r²SCAN predicts that CaFe₂SiC in Cmcm, No. 63 has a formation energy of -0.2 eV per atom.

RPBE predicts that a (101̄4)-oriented surface of LaNiP in P6₃/mmc, No. 194 has an adsorption energy of O by RPBE of -2.06 eV, an adsorption energy of C by RPBE of 2.76 eV and an adsorption energy of C less that of O by RPBE of 4.814 eV.

r²SCAN predicts that RuCuBe₂ in P4/mmm, No. 123 has a root-mean-square Fermi velocity of 6.79 10⁵ m/s, a plasma frequency along a of 6.35 eV, a plasma frequency along b of 6.35 eV and a plasma frequency along c of 4.84 eV.

r²SCAN predicts that Ca₄PtO₆ in R3̄c, No. 167 has a formation energy of -2.6 eV per atom.

r²SCAN gives a neutral N-site vacancy in HfZr₅N₃ in Cmmm, No. 65 a change of the net moment by a vacancy of 0.00 μB.

r2SCAN+rVV10 predicts that Sc₃Zr₂Sb₃ in P6₃/mcm, No. 193 has an elongation of the equilibrium shape of 1, a flatness of the equilibrium shape of 1.04, a share of the equilibrium shape on its main form of face of 45 %, a mean surface energy of the equilibrium shape of 1.416 J/m², a formation energy of a 5 nm particle of -0.692 eV per atom and a sphericity of the equilibrium shape of 0.95.

r²SCAN predicts that ScCoNiSn in F4̄3m, No. 216 has a shear modulus of 77 GPa and a Young's modulus of 195 GPa.

r²SCAN predicts that a neutral N vacancy in ZrTi2N3 in Immm (N-rich) has a formation energy of 3.0 eV.

r²SCAN predicts that the (110) surface of WNi in P21/m (no spin) has a surface energy of 3.1 J/m².

r²SCAN gives a (201)-oriented surface of Mg₂In₅ in C2/c, No. 15 a surface energy of 0.4 J/m².

r2SCAN+rVV10 gives Ta₂VSe₆ in C2/m, No. 12 a net magnetic moment of 0.0 μB per atom.

r²SCAN gives ZrTi₂Co₃ in P3̄m1, No. 164 a formation energy of -0.3 eV per atom.

G0W0@r2SCAN, with spin-orbit coupling where it matters, averaged at 300 K predicts that magnesium metagermanate ilmenite (start: r²SCAN, carriers: electrons) has a mean electron mass by G0W0 of 0.35 mₑ.

r²SCAN predicts that a neutral N-site vacancy in Hf₃TaN₂ in P6₃/mmc, No. 194 has a change of the net moment by a vacancy of 0.00 μB.

r2SCANh predicts that ordered Mg₂Ge₀.₀₆₂₅Si₀.₉₃₇₅ in Im3̄m, No. 229 has a net magnetic moment of 0.0 μB per atom.

r2SCAN+rVV10 gives LiSrN in P4₂/mmc, No. 131 a formation energy of -0.6 eV per atom.

Measurements on MnFe4SiB2 (alloy, tetragonal Cr5B3 type, I4/mcm) find a saturation moment per atom of 1.065 μB (5 K, SQUID magnetometry). r²SCAN predicts that MnFe₄SiB₂ in I4/mcm, No. 140 has a largest atomic moment of 2.58 μB, a magnetisation of 1.63 T, a size of the spin polarisation at Fermi level of 18 % and a lead of parallel spins over the best other order of 53 meV per magnetic atom.

r²SCAN gives Li₉CaMg₃ in C2/m, No. 12 a bulk modulus of 18 GPa.

r2SCAN+rVV10 predicts that Cu₂HgIn₂S₅ in Cm, No. 8 has an elongation of the equilibrium shape of 1.08, a flatness of the equilibrium shape of 1.147, a mean surface energy of the equilibrium shape of 0.62 J/m², a formation energy of a 5 nm particle of -0.431 eV per atom and a sphericity of the equilibrium shape of 0.93.

the study of a defect (r2SCAN, against HSE06's band edges) predicts that interstitial O in TiSn₄O₁₀ in P1̄, No. 2 has a defect's formation energy in mid-gap, under the growth that favours it of 3.30 eV and an interstitial's formation energy in mid-gap, from its element of 2.20 eV.

r²SCAN predicts that Gd₂PdAl₃ in P6₃/mmc, No. 194 has a largest atomic moment of 7.33 μB, a magnetisation of 1.51 T, a size of the spin polarisation at Fermi level of 36 % and a lead of parallel spins over the best other order of 15 meV per magnetic atom.

In experiments on Ni3Sn (P63/mmc), the formation enthalpy is -24.6 kcal/mol (MgCd3 type, 298 K). GGA-PBEsol predicts that hexagonal Ni₃Sn has a formation energy of -0.2 eV per atom.

r²SCAN predicts that SmAgSi in P-62m has a formation energy of -0.6 eV per atom.

the study of adsorption in HSE06+D4 (starting from r2SCAN+rVV10's structures) predicts that a (112̄0)-oriented surface of HgGa₄Sb₄Te in R3m, No. 160 has an adsorption energy of O by HSE06+D4 of 0.83 eV, an adsorption energy of S by HSE06+D4 of -0.40 eV and an adsorption energy of O less that of S by HSE06+D4 of 1.234 eV.